DFT results

crystal  symmetry  case  experiment  functional  remark  result
Ta2CoAl3  R-3m  pressurized to 7.5 GPa  -  r2SCAN  -  intrinsic resistivity at 300 K 34.4 μΩ cm
Zn2PN3  Cmc2_1  biaxial ε∥ = +1%, (010) plane  -  SevenNet-0+D3(BJ) (machine-learned potential)  -  average volume per atom 10.6 Å³/atom
K2HgBr2Cl2  C2/m  -  -  PBEsol  -  bulk elastic modulus 20 GPa
zinc blende CdTe  -  +2% biaxial strain parallel to (110), zero out-of-plane strain  -  bond-order (force field)  -  E_strain 7.027 meV/atom; mean in-plane stress σ∥ (positive = tensile) 1.588 GPa
RuCu2Ag  F-43m  -  -  HSEsol  -  calculated bandgap 0.00 eV
LaInTe2  R3m  -1% uniaxial strain along [11-20]  -  HSE06  -  calculated bandgap 0.89 eV
CaLaIr  P3m1  -  -  PBEsol  -  average volume per atom 31.7 Å³/atom
IrRh3  P-6m2  -  -  PBEsol  -  intrinsic resistivity at 300 K 9.1 μΩ cm
Al2BiSbO8  Immm  -  -  HSE06  -  mass density 6.711 g cm⁻³; mean nearest-neighbour distance 1.937 Å; a-axis length 6.153 Å; length of lattice vector b 6.356 Å; cell length c 6.487 Å; average distance between Bi and its 6 nearest neighbours 2.063 Å
delta′-Ti2N  -  biaxial ε∥ = -2%, (100) plane  unstrained Ti2N (I41/amd): volume 12.58 Å³/atom (diffraction)  PET-OMAD-S (machine-learned potential)  -  average volume per atom 12.0 Å³/atom
ordered FeAl1.5Ga0.5  C2  +1% biaxial strain parallel to (001), zero out-of-plane strain  -  MN15  -  calculated smallest valence-to-conduction band gap at the same k-point 2.647 eV
InAl2NP2  Imm2  -  -  r2SCAN  -  enthalpy of formation -0.67 eV/atom
CoMn3Ni4  P4/mmm  +1.6% uniaxial strain along [110]  -  BLYP  not the ground state  N(E) within ~0.2 eV of EF 1.328 states/eV per atom; spin polarization near the Fermi level 12.13 %; largest local magnetic moment (spin contribution) 1.704 μB
MoZr2Se3Te3  Cm  -  -  rVV10  not the ground state  N(E) within ~0.2 eV of EF 0.489 states/eV per atom; spin polarization near the Fermi level 38.69 %; Hill shear modulus 17.02 GPa; isotropic Young's modulus in the Voigt–Reuss–Hill (VRH) scheme 42.32 GPa; largest local magnetic moment (spin contribution) 1.593 μB; νH 0.243
Ge2As2S2Te3  R3m  -  -  HSE06  -  calculated bandgap 0.38 eV
AuPbCl3  Pm  -  -  r2SCAN  without LO-TO splitting  highest optical phonon frequency at Γ 326 cm^-1